Simulation summary

r2SCAN+rVV10 gives NaAg3Sc4S8 [P-3m1, #164] a volume of 19.2 Å^3/atom.

r2SCAN+rVV10 gives Tl2Mo2O7 [Cmce, #64] a volume of 17.4 Å^3/atom.

r2SCAN+D4 predicts that Li4Cu2S3 [Fmmm] has a volume of 16.0 Å^3/atom.

r2SCAN+rVV10 predicts that Na2SrS2 [P-3m1, #164] has a volume of 24.3 Å^3/atom.

r2SCAN+rVV10 predicts that Li2CdGeO4 [Pmn21] has a volume of 11.4 Å^3/atom. Measurements on it find a volume of 11.65 Å³/atom (diffraction).

r²SCAN predicts that Pd2AgH2 [P3m1] has a volume of 11.0 Å^3/atom.

r2SCAN+rVV10 gives manganese monoselenide [P4/nmm, #129] a volume of 23.1 Å^3/atom. As measured, MnSe (P63mc) has a volume of 24.70 Å³/atom (diffraction).

r²SCAN predicts that La2In [P63/mmc, #194] has a volume of 33.1 Å^3/atom.

r2SCAN+rVV10 predicts that K2NiC2 [P-3m1, #164] has a volume of 21.8 Å^3/atom.

r²SCAN predicts that ThOs2Ge2 [I4/mmm] has a volume of 18.4 Å^3/atom.

r2SCAN+rVV10 predicts that Pd5TlSe [P4/mmm, #123] has a volume of 16.6 Å^3/atom.

GGA-PBE gives YCo4B [P6/mmm, #191] a volume of 12.3 Å^3/atom. Experimentally, YCo4B (P6/mmm) has a volume of 12.54 Å³/atom (diffraction).